First-principles data

| formula | symmetry | system | theory | average volume per atom [Å³/atom] | expt. |
|---|---|---|---|---|---|
| half-Heusler ScRhTe | - | under biaxial strain of +1.5% in the (001) plane | PET-MAD-S 1.6+D3(BJ) (machine-learned potential) | 20.7 | - |
| YPtAg | Cmcm | - | optB88-vdW | 20.6 | - |
| Sc2AlN3 | Immm | uniaxial [010] strain of +3.6% | hybrid DFT (HSE06) | 10.6 | - |
| VMo3 | Immm | - | DFT (r2SCAN) | 15.0 | - |
| CaWSe4 | I4_1/a | - | PET-OMAD-S (machine-learned potential) | 26.6 | - |
| ordered Mg0.5Hg0.5O | R-3m | - | MACE-MPA-0 (machine-learned potential) | 14.0 | - |
| Zr4PdLi | P4/mmm | - | DFT (r2SCAN) | 20.7 | - |
| B1 ScSe | - | - | hybrid DFT (HSE06) | 20.1 | volume 20.09 Å³/atom (diffraction) |
| HgGaS2 | I4/mcm | - | mBEEF | 23.4 | - |
| Ti5VC3 | P31m | - | hybrid DFT (HSE06) | 12.6 | - |
| ZrHf2S2Se4 | P3m1 | - | r2SCAN+D3(BJ) | 24.4 | - |
| Au2GeSe3 | Imm2 | - | hybrid DFT (HSE06) | 25.4 | - |